| formula | space group | system | theory | remark | V/N [A^3/atom] | experimental value |
|---|---|---|---|---|---|---|
| ordered Ge0.75Si0.25O2 | C2/m, #12 | -1.6% uniaxial strain along [001] | r2SCAN | - | 9 | - |
| Co | Fd-3m | - | WC | - | 11 | Co (Fm-3m): volume 11.17 Å³/atom (diffraction) |
| Pb5SSeTe3 | I4mm | -1.6% uniaxial strain along [001] | PET-MAD-S 1.6 (machine-learned potential) | - | 32 | - |
| Ge3Sc2Se3Te3 | C2/m | - | SevenNet-l3i5 (machine-learned potential) | - | 26 | - |
| TiMo2ReS8 | Imm2, #44 | -0.5% uniaxial strain along [100] | GFN1-xTB (tight binding) | doubtful: it relaxed to a cell whose proportions differ from the given one's by over 8% | 17 | - |
| Pb2HfTiO6 | I4mm, #107 | +2% biaxial strain in the (100) plane | PET-OMAD-S+D3(BJ) (machine-learned potential) | - | 13 | - |
| TiCo | Pm-3m, #221 | at 8 GPa | PET-OMat-S (machine-learned potential) | - | 13 | - |
| VPdGa | Amm2, #38 | - | PBE | - | 15 | - |